Calculated properties

At the r²SCAN level, Ba2 Ga3 Sr1 [P-1, No. 2] shows a density of 4.190 g/cm³, a mean distance to the nearest neighbour of 2.995 Å, a lattice constant a of 7.641 Å, a lattice constant b of 7.659 Å, a lattice constant c of 9.224 Å and a mean distance from Ba to its 6 nearest neighbours of 3.503 Å.
According to r2SCAN+D3(BJ), Br3 Cl3 Hg4 I2 [Fmm2, No. 42] has a density of 5.910 g/cm³, a mean distance to the nearest neighbour of 2.618 Å, a lattice constant a of 8.473 Å, a lattice constant b of 8.664 Å, a lattice constant c of 21.47 Å and a mean distance from Br to its 2 nearest neighbours of 2.642 Å.
At the r²SCAN level, MgGeAsP [I212121] shows a density of 3.613 g/cm³, a mean distance to the nearest neighbour of 2.418 Å, a lattice constant a of 5.819 Å, a lattice constant b of 5.899 Å, a lattice constant c of 10.86 Å and a mean distance from P to its 4 nearest neighbours of 2.450 Å.
According to r²SCAN, BeCdGe2Bi4 [I-4] has a density of 7.288 g/cm³, a mean distance to the nearest neighbour of 2.649 Å, a lattice constant a of 6.306 Å, a lattice constant c of 12.63 Å and a mean distance from the Ge site to its 4 nearest neighbours of 2.769 Å.
At the r2SCAN+D3(BJ) level, Al4 S1 Se3 [Cm, No. 8] shows a density of 3.243 g/cm³, a mean distance to the nearest neighbour of 2.393 Å, a lattice constant a of 16.45 Å, a lattice constant b of 3.697 Å, a lattice constant c of 6.399 Å and a β of the conventional cell of 97.34 °.
At the r²SCAN level, Cu1 Hf2 Ru1 [Fm-3m, No. 225] (-0.8% [110] uniaxial strain) shows a density of 12.85 g/cm³, a mean distance to the nearest neighbour of 2.790 Å, a shortest distance from Hf to its first shell of neighbours of 2.789 Å, a longest distance from Hf to its first shell of neighbours of 2.806 Å and a mean transverse strain of 0.293 %.
At the r²SCAN level, C1 Ge2 Si3 Sn2 [Amm2, No. 38] shows a density of 4.625 g/cm³, a mean distance to the nearest neighbour of 2.232 Å, a lattice constant a of 3.908 Å, a lattice constant b of 7.909 Å, a lattice constant c of 11.13 Å and a mean distance from Si to its 2 nearest neighbours of 2.320 Å.
According to HSE06, Cu4 S4 Se1 Si2 Te1 [Cm, No. 8] has a density of 4.518 g/cm³, a mean distance to the nearest neighbour of 2.233 Å, a lattice constant a of 6.726 Å, a lattice constant b of 11.21 Å, a lattice constant c of 6.724 Å and a β of the conventional cell of 110.7 °.
According to r²SCAN, Li1 Rh1 Te2 [P-3m1, No. 164] has a density of 6.921 g/cm³, a mean distance to the nearest neighbour of 2.753 Å, a lattice constant a of 4.085 Å, a lattice constant c of 6.062 Å and a mean distance from the Li site to its 14 nearest neighbours of 3.435 Å.
At the r²SCAN level, Au1 Bi2 Ni1 [P-3m1, No. 164] shows a density of 12.45 g/cm³, a mean distance to the nearest neighbour of 2.748 Å, a lattice constant a of 4.361 Å, a lattice constant c of 5.456 Å and a mean distance from the Bi site to its 6 nearest neighbours of 2.870 Å.
At the r²SCAN level, Ba3 Bi2 In2 S10 Sr1 [Cm, No. 8] shows a density of 4.984 g/cm³, a mean distance to the nearest neighbour of 2.684 Å, a lattice constant a of 18.31 Å, a lattice constant b of 4.167 Å, a lattice constant c of 12.82 Å and a β of the conventional cell of 90.70 °.
At the HSE06 level, Cd1 Cs2 Se2 [Ibam, No. 72] shows a density of 4.524 g/cm³, a mean distance to the nearest neighbour of 3.096 Å, a lattice constant a of 7.688 Å, a lattice constant b of 14.54 Å, a lattice constant c of 7.041 Å and a mean distance from Se to its 2 nearest neighbours of 2.699 Å.
According to r²SCAN, lanthanum yttrium oxide (LaYO3) [Imma, No. 74] has a density of 5.919 g/cm³, a mean distance to the nearest neighbour of 2.263 Å, a lattice constant a of 6.009 Å, a lattice constant b of 8.673 Å, a lattice constant c of 5.939 Å and a shortest distance from Y to another atom of 2.226 Å.
According to r²SCAN, niobium metal (Nb) [Fd-3m, No. 227] has a density of 8.252 g/cm³, a mean distance to the nearest neighbour of 2.862 Å, a lattice constant a of 7.656 Å and a shortest distance from Nb to another atom of 2.707 Å. As measured, Nb (phase not stated) has a density of 8600 kg/m³ (100 K).
At the r²SCAN level, Al1 As2 Ga3 In1 Sb3 [Cm, No. 8] shows a density of 5.243 g/cm³, a mean distance to the nearest neighbour of 2.563 Å, a lattice constant a of 14.09 Å, a lattice constant b of 4.265 Å, a lattice constant c of 10.47 Å and a β of the conventional cell of 119.4 °.
According to r²SCAN, Nb3Mo3Al2 [R32] has a density of 7.934 g/cm³, a mean distance to the nearest neighbour of 2.602 Å, a lattice constant a of 7.174 Å, a lattice constant c of 8.742 Å and a mean distance from the Nb site to its 14 nearest neighbours of 2.946 Å.
At the r²SCAN level, I2 Pb1 S2 Sn2 [C2/m, No. 12] shows a density of 5.051 g/cm³, a mean distance to the nearest neighbour of 2.823 Å, a lattice constant a of 13.73 Å, a lattice constant b of 4.267 Å, a lattice constant c of 8.665 Å and a β of the conventional cell of 98.99 °.
According to r²SCAN, Al4 Cd1 N4 Te1 [R3m, No. 160] has a density of 4.665 g/cm³, a mean distance to the nearest neighbour of 2.005 Å, a lattice constant a of 3.123 Å, a lattice constant c of 51.08 Å and a mean distance from the N site to its 4 nearest neighbours of 1.921 Å.
According to r²SCAN, Co1 Rh7 [Fm-3m, No. 225] (remark: not the ground state) has a density of 11.98 g/cm³, a mean distance to the nearest neighbour of 2.673 Å, a lattice constant a of 7.561 Å and a mean distance from the Rh site to its 12 nearest neighbours of 2.673 Å.
At the HSE06 level, zinc(II) oxide (ZnO) [F-43m, No. 216] (+2.4% [001] uniaxial strain) shows a density of 5.644 g/cm³, a mean distance to the nearest neighbour of 1.982 Å, a shortest distance from O to its first shell of neighbours of 1.982 Å, a longest distance from O to its first shell of neighbours of 1.982 Å and a mean transverse strain of -1.012 %. Experiment gives unstrained ZnO (hexagonal, P63mc) a density of 5606 kg/m³ (293 K).
At the r²SCAN level, Ag1 Cu2 Y3 [P4/mmm, No. 123] shows a density of 6.381 g/cm³, a mean distance to the nearest neighbour of 3.024 Å, a lattice constant a of 3.509 Å, a lattice constant c of 10.60 Å and a mean distance from the Cu site to its 8 nearest neighbours of 3.010 Å.
According to r²SCAN, PtAg [Pm-3m] has a density of 15.50 g/cm³, a mean distance to the nearest neighbour of 2.763 Å, a lattice constant a of 3.190 Å and a mean distance from the Ag site to its 8 nearest neighbours of 2.763 Å.
At the HSE06 level, Ca2LaTaO6 [C2/m] shows a density of 5.765 g/cm³, a mean distance to the nearest neighbour of 2.100 Å, a lattice constant a of 9.962 Å, a lattice constant b of 5.908 Å, a lattice constant c of 5.792 Å and a β of the conventional cell of 123.1 °.
According to r²SCAN, Al1 Ba1 Cu2 S4 [I-42m, No. 121] has a density of 4.150 g/cm³, a mean distance to the nearest neighbour of 2.395 Å, a lattice constant a of 6.396 Å, a lattice constant c of 8.211 Å and a mean distance from the Cu site to its 4 nearest neighbours of 2.407 Å.
At the r²SCAN level, Bi2 Nb1 O8 Ta1 [P2, No. 3] shows a density of 8.545 g/cm³, a mean distance to the nearest neighbour of 2.002 Å, a lattice constant a of 5.268 Å, a lattice constant b of 5.651 Å, a lattice constant c of 5.385 Å and a β of the conventional cell of 96.39 °.
At the r²SCAN level, Mo1 Sc2 Zn5 [I4mm, No. 107] shows a density of 6.549 g/cm³, a mean distance to the nearest neighbour of 2.679 Å, a lattice constant a of 5.955 Å, a lattice constant c of 7.332 Å and a mean distance from the Zn site to its first shell of neighbours of 2.805 Å.
At the r²SCAN level, scheelite-type YVO4 [I41/a] shows a density of 4.781 g/cm³, a mean distance to the nearest neighbour of 1.827 Å, a lattice constant a of 5.028 Å, a lattice constant c of 11.20 Å and a mean distance from Y to its 8 nearest neighbours of 2.368 Å. Experiment gives it a = 5.04, c = 11.24 Å (powder, X-ray diffraction). Experiment gives YVO4 (zircon, I41/amd) a density of 4.23 g/cm³ (single crystal).
At the r²SCAN level, Cd4 Hg2 S1 Se4 Te1 [Cm, No. 8] shows a density of 6.231 g/cm³, a mean distance to the nearest neighbour of 2.633 Å, a lattice constant a of 22.64 Å, a lattice constant b of 4.374 Å, a lattice constant c of 7.569 Å and a β of the conventional cell of 109.4 °.
According to PBEsol, TiAu4 [I4/m] has a density of 16.80 g/cm³, a mean distance to the nearest neighbour of 2.792 Å, a lattice constant a of 6.454 Å, a lattice constant c of 3.967 Å and a mean distance from the Ti site to its 12 nearest neighbours of 2.843 Å. In experiments on TiAu4 (I4/m), a = 6.485, c = 4.002 Å (tI10).
According to r²SCAN, Pb1 Si1 Sn2 [I-42d, No. 122] has a density of 6.083 g/cm³, a mean distance to the nearest neighbour of 2.694 Å, a lattice constant a of 6.393 Å, a lattice constant c of 12.63 Å and a mean distance from Pb to its 4 nearest neighbours of 2.904 Å.
At the r²SCAN level, zinc-blende ZnS [F-43m, No. 216] (+1% (110) biaxial strain) shows a density of 4.089 g/cm³, a mean distance to the nearest neighbour of 2.339 Å, a shortest distance from S to its first shell of neighbours of 2.339 Å, a longest distance from S to its first shell of neighbours of 2.346 Å and a strain normal to the (110) plane of -0.747 %. As measured, unstrained ZnS (zinc blende, F-43m) has a density of 4.1 g/cm³ (average for mineral).
At the PBEsol level, Hf1 In1 Pt2 [P4/mmm, No. 123] shows a density of 15.79 g/cm³, a mean distance to the nearest neighbour of 2.823 Å, a lattice constant a of 3.352 Å, a lattice constant c of 6.398 Å and a mean distance from the Hf site to its 10 nearest neighbours of 2.868 Å.